Computed values

| Formula | Symmetry | System | Functional | Remark | Result | expt. |
|---|---|---|---|---|---|---|
| HfGePbO6 | P2 | - | LAK | - | electron effective mass 1.00 m₀ | - |
| ordered Ge0.5Si0.5O2 | #5 | +0.75% (001) biaxial strain | DFT-PBEsol | - | cell volume per atom 16 Å³ per atom | - |
| yavapaiite-type BaGeP2O8 | #12 | uniaxial strain ε = -3% along [100] | DFT-PBEsol | - | maximum first-shell bond length around phosphorus 1.564 Å; average transverse strain 0.415 % | - |
| Ba2FeTaO6 | #123 | AFM, alternating (100) planes | DFT-PBE | - | N(E) within ~0.4 eV of E_F 0.161 states/eV per atom; highest spin moment of any atom 3.500 Bohr magnetons; E − E_FM (reference started ferromagnetic) -27.69 meV per Fe atom | - |
| B4 MgO | - | - | PBE+D3(BJ) | - | computed min. direct gap 3.523 eV | MgO (rock-salt, Fm-3m): band gap 7.8 eV (approximate) |
| SbPN2Cl4 | #8 | at the lattice parameters of BiPN2Cl4 | HSE06@PBE | - | computed min. direct gap 3.898 eV | - |
| AgScF4 | #123 | at 8 GPa | DFT-PBEsol | - | a-axis lattice constant 3.824 Å; c-axis lattice parameter 6.210 Å; crystal density 4.184 g cm⁻³; average distance from each atom to its closest neighbor 2.099 Å; minimum first-shell coordination distance d_min of F 1.912 Å; maximum first-shell bond length around fluorine 1.962 Å | - |
| CaCu5-type LaCo5 | - | at 12 GPa | DFT (LDA) | - | magnetic moment per atom 1.1 Bohr magnetons per atom | LaCo5 (P6/mmm) at ambient pressure: saturation moment per atom 1.21 μB |
| MoP | #187 | at 2.5 GPa | DFT-PBE | without LO-TO splitting | top zone-centre optical mode 405 1/cm | MoP (P-6m2) at ambient pressure: highest zone-centre phonon 409 cm⁻¹ (single crystal, Raman at room temperature) |
| Fe2Co3Pd3 | P-4m2 | - | PET-OMat-S (machine-learned potential) | - | enthalpy of formation 0.0 eV/atom | - |
| ordered Ge0.75Si0.25 | #156 | +1.8% shear, axes [1-100] and [0001] | DFT-PBEsol | without LO-TO splitting | top zone-centre optical mode 391 1/cm | - |
| ordered In0.5Al0.5O | #166 | - | DFT-PBEsol | - | enthalpy of formation -2.1 eV/atom | - |
| cubic perovskite SrTiO3 | - | uniaxial strain ε = +1.6% along [111] | SevenNet-l3i5+D3(BJ) (machine-learned potential) | - | energy relative to the unstrained structure 2.389 meV/atom; applied uniaxial stress (σ > 0 for tension) 3.969 GPa | - |
| PtSe2 | - | 2D slab | DFT (LDA) | - | E_vac − E_CBM 4.6 eV | - |
| SnZrSe4 | I-4 | +1% biaxial strain in the (001) plane | DFT-PBE | - | direction-averaged hole mass m_h (harmonic mean) 0.956 m₀; energy relative to the unstrained structure -0.005 meV/atom; half-trace of the in-plane stress tensor (compression negative) 0.071 GPa | - |
| L10 TiGa | #123 | -1.2% (001) biaxial strain | DFT-r2SCAN | - | lowest optical-branch frequency at the BZ center (negative for an imaginary mode) 204.4 1/cm | - |
| YSc2Ga2N5 | R-3m | - | PET-MAD-S 1.6 (machine-learned potential) | - | G_VRH 95.57 GPa; polycrystalline Young's modulus (Hill) 247.8 GPa; elastic stiffness constant C11 387.0 GPa; elastic stiffness constant C12 139.3 GPa; elastic stiffness constant C13 92.62 GPa; elastic stiffness constant C33 401.8 GPa | - |
| CaVSi | #129 | - | DFT-PBEsol | - | crystal density 3.330 g cm⁻³; average distance from each atom to its closest neighbor 2.657 Å; a-axis lattice constant 3.889 Å; c-axis lattice parameter 7.855 Å; average nearest-neighbor distance at the 4-coordinate V site 2.512 Å | - |
| Mg2PBr | #160 | - | SevenNet-l3i5+D3(BJ) (machine-learned potential) | - | bulk modulus K 44 GPa | - |
| Ta3VO10 | #6 | +1.5% biaxial (100) strain at constant perpendicular cell length | DFT-r2SCAN | - | energy relative to the unstrained structure 9.285 meV/atom; half-trace of the in-plane stress tensor (compression negative) 7.137 GPa | - |
| CsCrP2Te7 | #5 | uniaxial strain ε = -2% along [100] | DFT-PBE | - | magnetic moment per atom 0.3 Bohr magnetons per atom | - |
| ordered Ge1.5Si1.5N4 | #146 | +1% biaxial (0001) strain at constant perpendicular cell length | DFT-PBE | - | average distance from each atom to its closest neighbor 1.787 Å; minimum first-shell coordination distance d_min of N 1.751 Å; maximum first-shell bond length around nitrogen 1.887 Å | - |
| ScAl3C3 | P63/mmc | +0.5% uniaxial strain along [0001] | DFT-PBEsol | - | energy relative to the unstrained structure 0.234 meV/atom; applied uniaxial stress (σ > 0 for tension) 1.402 GPa | - |
| LiCoCrF6 | #163 | - | PBE+U | - | cell volume per atom 11 Å³ per atom | - |
| CaFeBO4 | #37 | - | DFT-r2SCAN | - | magnetic moment per atom 0.0 Bohr magnetons per atom | - |
| anatase IrO2 | I41/amd | - | optB88-vdW | - | cell volume per atom 12 Å³ per atom | IrO2 (P42/mnm): volume 10.68 Å³/atom (diffraction) |
| BiVC2 | P63mc | -2.4% biaxial strain in the (0001) plane | PBE+D3(BJ) | - | lowest optical-branch frequency at the BZ center (negative for an imaginary mode) -27.72 1/cm | - |
| wurtzite GaN | P63mc | - | PET-OMAD-S (machine-learned potential) | - | lowest optical-branch frequency at the BZ center (negative for an imaginary mode) 133.4 1/cm | - |
| Co2Ni2SiGe3 | Pm | - | DFT-r2SCAN | - | N(E) within ~0.2 eV of E_F 0.331 states/eV per atom | - |
| orthorhombic BaTiO3 | - | at 5 GPa | DFT-PBEsol | - | cell volume per atom 12 Å³ per atom | BaTiO3 (Amm2) at ambient pressure: volume 12.87 Å³/atom (diffraction) |
| Ti2IrCo2Al | #38 | -0.75% (100) biaxial strain | PET-OMat-S (machine-learned potential) | - | energy relative to the unstrained structure 1.092 meV/atom; half-trace of the in-plane stress tensor (compression negative) -1.739 GPa | - |
| TiTa2NbC4 | #10 | - | PET-MAD-S 1.6 (machine-learned potential) | - | G_VRH 163.9 GPa; polycrystalline Young's modulus (Hill) 401.9 GPa; VRH Poisson's ratio 0.226; polycrystalline longitudinal sound velocity 6.646 km/s; polycrystalline transverse sound velocity 3.954 km/s; elastic Debye temperature θ_D 587.7 K | - |